Computed values

rev-vdW-DF2 predicts that ordered Hf₀.₅Ti₀.₅Si₂ [F222, no. 22] has a DOS within ~0.2 eV of EF of 0.346 states/eV per atom.
HSE06 predicts that GeSc₂Te₄ [I-4m2, no. 119] has a calculated direct gap Eg,dir of 0.847 eV.
PBEsol gives In substituting for Ag (next to 9 Ag and 3 Al) in Ag4Al [R-3m] (25% In) a DOS within ~0.4 eV of EF of 0.293 states/eV per atom.
PBE+D3(BJ) predicts that a sheet of MgCd2Cl6 [P-31m] (2 layers) has an ionization potential (IP) of 7.94 eV.
PBE predicts that Al₃Ni₅ [Cmmm, no. 65] (biaxial ε∥ = -2% on (001) ≡ {110}_tet) has a DOS within ~0.4 eV of EF of 0.459 states/eV per atom.
PBEsol predicts that the neutral Zr vacancy in C15 Mo₂Zr (24-atom supercell, Mo-rich conditions) has a formation energy of 5.29 eV.
PBEsol predicts that neutral H in an interstitial position in α-zirconium [P6₃/mmc, no. 194] (supercell size: 36 atoms, reference: pure elements) has a formation energy of -0.58 eV.
PBE predicts that CaCdO₆Sn₂ [R3, no. 146] has an incompressibility of 123 GPa.
PBE+D4 gives AlGaSeTe [P3m1, no. 156] a hole effective mass mh* harmonically averaged over directions of 0.177 mₑ, a Voigt–Reuss–Hill shear modulus of 20.06 GPa, a Young's modulus E in the Hill approximation of 50.09 GPa and a maximum phonon frequency at Γ (simulation cell) of 418.2 cm⁻¹.
r²SCAN predicts that HfS₈Sn₂Ti [C2/m, no. 12] (remark: doubtful: it includes the strain energy of another functional's geometry) has a formation energy referenced to the Imma phases of TiSnS₄ and HfSnS₄ of 2.410 meV/atom.
PBE gives a neutral Si vacancy (next to 4 Co) in V3Co2NiSi3 [P3m1] (36-atom cell, from the pure elements) a formation energy of 3.07 eV.
PBEsol gives Hf₅N₆Zr [C2/m, no. 12] a length of lattice vector a of 5.513 Å, a lattice constant b of 9.554 Å and a cell parameter along the c axis of 5.510 Å.
PBEsol predicts that the (1 1 0) B2 MnNi surface (film 4.1 angstroms in thickness) has a mean distance to the closest neighbouring atom of 2.408 Å, a film thickness t from the outermost nuclear positions of 2.169 Å and a minimum distance between any two atoms of 2.408 Å.
PBE predicts that neutral H in an interstitial position in zinc metavanadate (ZnV₂O₆) [C2, no. 5] (36-atom supercell) has a largest atomic shift in the host crystal of 1.114 Å.
r²SCAN gives neutral C in an interstitial position in Al₆CoNi₃Ru₂ [Cmmm, no. 65] (supercell size: 36 atoms, reference: pure elements) a formation energy of 2.71 eV.
PBE+D3(BJ) gives a 2D slab of MoReS₄ [Pm, no. 6] (1-layer) (remark: doubtful: the k-mesh, or the interpolation on it, may be too coarse) a DOS within ~0.2 eV of EF of 0.511 states/eV per atom.
PBEsol gives the (11-20) surface of HfSiC2 [P3m1] (6.7 Å film) an E_vac − E_CBM of 2.67 eV.
PBE gives Ge₂IrNiPd₂ [P2₁/m, no. 11] an E_f of -0.37 eV atom⁻¹.
PBEsol predicts that hexagonal Laves phase Os₂Y has an E_f of -0.30 eV atom⁻¹. In experiments on it, the formation enthalpy is -74.4 kJ/mol, or -0.257 eV/atom (powder, direct synthesis calorimetry at 1473 K).
PBE predicts that a substitutional O impurity at the N site in C₂HfN₂Nb₃ [P-6m2, no. 187] (substituted fraction x = 1/8) has a substitution energy of -1.57 eV.
r²SCAN predicts that Co₃Fe₈Mn₄Ni [I4mm, no. 107] has a DOS within ~0.4 eV of EF of 0.627 states/eV per atom, a spin polarization near the Fermi level of -51.05 %, a max. atomic spin moment ms of 3.404 μ_B and a formation energy referenced to the P4mm phases of MnFe₂Co and MnFe₂Ni of -5.272 meV/atom.
PBEsol+D3 predicts that the (1 1 0) zinc-blende aluminum monophosphide surface [F-43m, no. 216] (film 5.8 angstroms in thickness) has an E_vac − E_CBM of 5.08 eV.
PBE+D3(BJ) gives B substituting for Si in Ge3Si3N8 [P-6] (1 in 6) (remark: doubtful: the moment doesn't fit the electron count, so bands are partly filled on this k-mesh) a total magnetization of the cell of 0.852 μ_B and a max. atomic spin moment ms of 0.125 μ_B.
HSEsol gives a substitutional Bi impurity at the Hf site (5-fold site) in hafnium(IV) carbide (HfC) [P6₃mc, no. 186] (substituted fraction x = 1/16) (remark: doubtful) a total magnetization of the cell of 0.500 μ_B and a max. atomic spin moment ms of 0.026 μ_B.
PBE+D3(BJ) gives a 2D slab of Cd₂In₂O₅ [P-3m1, no. 164] (thickness of 2 layers) an ionization potential (IP) of 7.64 eV.
PBEsol gives In₂N₄ScY [R-3m, no. 166] a frequency of the lowest Γ-point optical mode (negative values denote imaginary frequencies) of 85.75 cm⁻¹.
PBE predicts that a substitutional Ga impurity at the Ge site in ordered Ge₀.₅Si₀.₅O₂ [P-42₁m, no. 113] (substituted fraction x = 1/4) has a calculated max. energy gap near EF of 2.806 eV and a calculated gap between the highest occupied and lowest unoccupied levels of 0.000 eV.
PET-OMAD-S (machine-learned potential) gives a neutral monovacancy in palladium (Pd) (supercell size: 27 atoms, reference: pure elements) a formation energy of 1.47 eV. Experimentally, Pd (Fm-3m) has a vacancy formation energy of 1.85 eV (by positron annihilation).
r²SCAN predicts that the (010) surface of GeSn2N4 [P21/m] (5.0 Å film) has a surface energy σ of 1.89 J/m2.
EAM (force field) predicts that the (110) surface of PtNi5 [Pmmm] (4.2 Å film) has a surface energy σ of 2.08 J/m2.
PBE gives the (10-10) AsSr surface [P-62m, no. 189] (film 21.4 angstroms in thickness) (remark: doubtful: it includes the strain energy of another functional's geometry) a surface energy σ of 0.90 J/m2.
LDA predicts that the (0 1 0) GeSi₄Sn surface [Imm2, no. 44] (H-terminated 4.0 Å slab) has a calculated direct gap Eg,dir of 1.446 eV.